DFT results

| crystal | symmetry | measured | method | volume [Å³/atom] |
|---|---|---|---|---|
| hexagonal scandium disilicide | P6/mmm | volume = 15.02 Å³/atom (diffraction) | DFT (PBEsol) | 16.4 |